Computed values

We ran r2SCAN meta-GGA on a neutral missing nitrogen atom (v(N)) in YMoN2 (Pnma) (N-rich) and found that its formation energy is 2.23 eV.

We ran r2SCAN meta-GGA on TaIr4Si (P21/m) and found that its magnetic moment is 0.00 μB/atom.

When AgSc(CO3)2 (R-3) is calculated with r2SCAN+rVV10, the formation energy is -1.93 eV/atom.

We ran r2SCAN+rVV10 on Sn2BiTe (R-3m) and found that its density is 7.70 g/cm³, its energy above competing phases is 88 meV/atom, its cohesive energy is 3.05 eV/atom and its states at Fermi level is 0.60 per eV per atom.

Experimentally, Cu2Se (F-43m) has a volume of 16.60 Å³/atom (diffraction). When Cu2Se (P-1) is calculated with r2SCAN meta-GGA, the volume is 16.8 Å³/atom.

We ran HSE06 hybrid DFT on MgTiN2 (Fd-3m) and found that its magnetic moment is 0.00 μB/atom.

When KTl3Cr2V2Cl10F2 (P1) is calculated with r2SCAN meta-GGA, the largest atomic moment is 3.02 μB, the magnetisation is 0.00 T and the lead of parallel spins over the best other order is -88 meV per magnetic atom.

When Ga3AsS3 (R3m) is calculated with r2SCAN meta-GGA, the bulk modulus is 58 GPa.

When the (001) surface plane of Ti2Ge3Si (Pmma) is calculated with r2SCAN meta-GGA, the surface energy is 1.21 J/m2.

We ran DFT (PBEsol) on CaNi4B (P6/mmm) and found that its bulk modulus is 154 GPa.

When the (11-21) surface plane of Fe3GaGe2 (P6/mmm) is calculated with r2SCAN meta-GGA, the surface energy is 1.65 J/m2.

We ran r2SCAN+rVV10 on Bi3TeS2 (P-3m1) and found that its density is 7.54 g/cm³, its energy above competing phases is 36 meV/atom, its cohesive energy is 3.01 eV/atom and its states at Fermi level is 0.04 per eV per atom.

When the (310) surface plane of Sc2Fe2RuAl (C2/m) is calculated with r2SCAN meta-GGA, the work function is 3.79 eV.

We ran r2SCAN+rVV10 on ZnGaSnSb3 (Imm2) and found that its volume is 30.3 Å³/atom.

When stannous sulfate (Pnma) is calculated with r2SCAN+rVV10, the shear modulus is 16 GPa and the Young's modulus is 42 GPa.

When a dilute O solute in ZrN2 (I4/mcm) is calculated with r2SCAN meta-GGA, the heat of solution of O on N's site is -1.93 eV, the heat of solution of O on N's site at saturation is 1.66 eV and the change of volume by one atom of O on N's site is 0.0 Å³.

When Ag3In (Pm-3m) is measured, the volume is 17.79 Å³/atom (diffraction). When Ag3In (P6_3/mmc) is calculated with r2SCAN meta-GGA, the volume is 18.3 Å³/atom.

When the (201) surface plane of CdBeTe2 (P4_12_12) is calculated with r2SCAN+rVV10, the surface energy is 0.36 J/m2.

When Mg4Zr4Ta2Mo6In2C9 (C2/m) is calculated with r2SCAN meta-GGA, the formation energy is -0.46 eV/atom.

When sodium yttrium orthosilicate (Pnma) is calculated with r2SCAN meta-GGA, the bulk modulus is 104 GPa.

We ran HSE06 hybrid DFT on MgNiO2 (P4/mmm) and found that its magnetic moment is 0.00 μB/atom.

We ran r2SCAN meta-GGA on Ge2Ru3O10 (P-42_1m) and found that its density is 6.70 g/cm³, its energy above competing phases is 8 meV/atom and its cohesive energy is 5.11 eV/atom.

We ran HSE06+D3 on TlBi2In3S9 (P2_1/m) and found that its calculated least direct gap is 2.37 eV, its density is 6.11 g/cm³ and its energy above competing phases is 33 meV/atom.

We ran r2SCAN meta-GGA on CsMoS2 (P-43m) and found that its calculated band gap is 0.82 eV.